{"compound": "Cs2Fe2As2O7", "space_group": "Imm2", "method": "PBE+U", "highest spin magnetic moment among all atomic sites [Bohr magnetons]": 4.180}
{"compound": "LiFeOF2", "space_group": "C2/c", "method": "PBE+U", "highest spin magnetic moment among all atomic sites [Bohr magnetons]": 4.360}
{"compound": "Sr4Co3ReO12", "space_group": "P4/mmm", "method": "DFT (r2SCAN)", "highest spin magnetic moment among all atomic sites [Bohr magnetons]": 2.950}
{"compound": "LiMgFeF6", "space_group": "P-31c", "method": "DFT (r2SCAN)", "highest spin magnetic moment among all atomic sites [Bohr magnetons]": 4.300}
{"compound": "ZrNiSn", "space_group": "F-43m", "system": "lattice fixed to that of ZrPtSn", "method": "DFT-PBEsol", "highest spin magnetic moment among all atomic sites [Bohr magnetons]": 0.000, "Poisson's ratio (Voigt–Reuss–Hill average)": 0.188, "polycrystalline longitudinal sound velocity [km s⁻¹]": 4.570, "isotropic aggregate VS [km s⁻¹]": 2.832, "θD from elastic constants [K]": 335.9, "expt.": "unstrained ZrNiSn (F-43m): Debye temperature 398 K (from elastic constants, speeds of sound); unstrained ZrNiSn (half-Heusler, F-43m): Poisson's ratio 0.262 (polycrystal, RUS)"}
{"compound": "TiF2", "space_group": "Fm-3m", "method": "DFT-PBE", "highest spin magnetic moment among all atomic sites [Bohr magnetons]": 1.699}
{"compound": "KMnF3", "space_group": "P4/mmm", "method": "DFT-PBEsol", "highest spin magnetic moment among all atomic sites [Bohr magnetons]": 4.528, "expt.": "KMnF3 (Pnma): ordered moment 4.8 μB (for Mn, give or take 0.2, at 10 K, by neutron diffraction, on a powder)"}
{"compound": "LiCoF4", "space_group": "P21/c", "method": "DFT (r2SCAN)", "remark": "not the ground state", "highest spin magnetic moment among all atomic sites [Bohr magnetons]": 3.054, "expt.": "ordered moment 3.62 μB (for Co, 2 K, neutron powder diffraction)"}
{"compound": "Sr2TiCrO6", "space_group": "P4/mmm", "method": "DFT-PBEsol", "remark": "doubtful", "highest spin magnetic moment among all atomic sites [Bohr magnetons]": 1.790}
{"compound": "PbSrRu2O6", "space_group": "P4mm", "method": "DFT-PBE", "remark": "doubtful", "highest spin magnetic moment among all atomic sites [Bohr magnetons]": 0.854}
{"compound": "rutile-type MnF2", "system": "(001)-plane biaxial strain: +3.6%, cell clamped out of plane", "method": "HSE03", "remark": "not the ground state", "highest spin magnetic moment among all atomic sites [Bohr magnetons]": 4.658, "expt.": "unstrained MnF2 (P42/mnm): ordered moment 5.12 μB (for Mn, neutron powder diffraction)"}
{"compound": "MgVPCl", "space_group": "P4/mmm", "system": "lattice fixed to that of MgVPBr", "method": "DFT-PBE", "highest spin magnetic moment among all atomic sites [Bohr magnetons]": 2.522}
{"compound": "MgMnVO4", "space_group": "Cmcm", "method": "DFT (r2SCAN)", "highest spin magnetic moment among all atomic sites [Bohr magnetons]": 4.380}
{"compound": "Sr2RuTaO6", "space_group": "P4/mmm", "system": "+1.6% isotropic strain within the (001) plane", "method": "HSE03", "highest spin magnetic moment among all atomic sites [Bohr magnetons]": 0.819}
{"compound": "MgNiO2", "space_group": "C2/m", "system": "+1.5% isotropic strain within the (001) plane", "method": "DFT-PBE", "remark": "doubtful", "highest spin magnetic moment among all atomic sites [Bohr magnetons]": 1.451, "strain energy per atom [meV atom⁻¹]": 4.217, "avg. in-plane stress (+ = tension) [GPa]": 4.668}
{"compound": "Ba2LaRuO6", "space_group": "P-1", "system": "at 5 gigapascals", "method": "HSE06@PBE", "highest spin magnetic moment among all atomic sites [Bohr magnetons]": 1.997, "expt.": "Ba2LaRuO6 (P-1) at ambient pressure: ordered moment 1.96 μB (powder, for Ru, neutron diffraction)"}
{"compound": "AgMn2TlO4", "space_group": "P63/mmc", "method": "PBE+U", "highest spin magnetic moment among all atomic sites [Bohr magnetons]": 4.030}
{"compound": "CsVO3", "space_group": "Pbcm", "method": "PBE+U", "highest spin magnetic moment among all atomic sites [Bohr magnetons]": 0.000}
{"compound": "Fe2CoNi", "space_group": "P4/mmm", "method": "DFT-PBEsol", "highest spin magnetic moment among all atomic sites [Bohr magnetons]": 2.720}
{"compound": "MnB2O4F", "space_group": "P32", "method": "PBE+U", "highest spin magnetic moment among all atomic sites [Bohr magnetons]": 3.920}
{"compound": "HfNb2TiO8", "space_group": "Cmm2", "method": "PW91", "highest spin magnetic moment among all atomic sites [Bohr magnetons]": 0.379}
{"compound": "Rb2CoSi2O6", "space_group": "C2221", "method": "DFT (r2SCAN)", "highest spin magnetic moment among all atomic sites [Bohr magnetons]": 2.650}
{"compound": "Fe3GaO6", "space_group": "R3", "method": "r2SCAN+rVV10", "highest spin magnetic moment among all atomic sites [Bohr magnetons]": 4.033}
{"compound": "NiP2GeSe6", "space_group": "C2", "method": "rev-vdW-DF2", "highest spin magnetic moment among all atomic sites [Bohr magnetons]": 1.078}
{"compound": "alpha-MnSO4", "method": "LAK", "highest spin magnetic moment among all atomic sites [Bohr magnetons]": 4.605, "expt.": "ordered moment 4.8 μB (for Mn, 4.2 K, neutron powder diffraction)"}
{"compound": "HfTiTa2O8", "space_group": "C222", "method": "DFT (LDA)", "highest spin magnetic moment among all atomic sites [Bohr magnetons]": 0.840}
{"compound": "CoNi3O4", "space_group": "P2/m", "system": "uniaxial ε_[100] = +1.5%, ε⊥ = 0", "method": "PBE+U", "highest spin magnetic moment among all atomic sites [Bohr magnetons]": 2.623}
{"compound": "Mg3Ni2Ga", "space_group": "Fd-3m", "method": "DFT-PBE", "highest spin magnetic moment among all atomic sites [Bohr magnetons]": 0.000}
{"compound": "V2Ti2O7", "space_group": "Ima2", "method": "DFT (r2SCAN)", "highest spin magnetic moment among all atomic sites [Bohr magnetons]": 1.870}
{"compound": "GdAg3B", "space_group": "Pm-3m", "method": "revPBE", "highest spin magnetic moment among all atomic sites [Bohr magnetons]": 7.378}
{"compound": "Ag2MnI6O18", "space_group": "P3", "method": "PBE+U", "highest spin magnetic moment among all atomic sites [Bohr magnetons]": 3.170}
{"compound": "Ag2MnCoO3", "space_group": "P212121", "method": "DFT (r2SCAN)", "highest spin magnetic moment among all atomic sites [Bohr magnetons]": 4.410}